Simulation summary

Ge₆S₅Se (space group P-3m1) by PBEsol => formation energy from the elements -0.28 eV/atom
Cr₃PSi (space group P-42₁m) by PBEsol => magnetic moment per atom 0.16 μB/atom
SiC (space group Imm2) by r²SCAN+D3(BJ) => V/N 10.5 Å3/atom; vs experiment: SiC (R3m): volume 10.35 Å³/atom (diffraction)
GeSeSn₂Te₂ (space group P3m1), +0.5% biaxial strain in the (0001) plane by LDA => calculated VBM–CBM gap 0.21 eV
EuNi₉Sn₂ (space group P4/mbm) by PBE+U => formation energy from the elements -0.15 eV/atom
InN₂Sc (space group Pmmm) by PBEsol => V/N 11.9 Å3/atom
Ge5C3 (space group R3m), at 2 GPa by GFN1-xTB (tight binding) (remark: doubtful: it relaxed to a cell whose proportions differ from the given one's by over 8%) => D(E) averaged from about 0.2 eV below to about 0.2 eV above EF 0.279 states/eV per atom
SnSi7 (space group P-4m2) by PBEsol => G_VRH 52.74 GPa, Young's modulus E in the Hill approximation 130.9 GPa, C11 161.4 GPa, C12 34.72 GPa, C13 57.27 GPa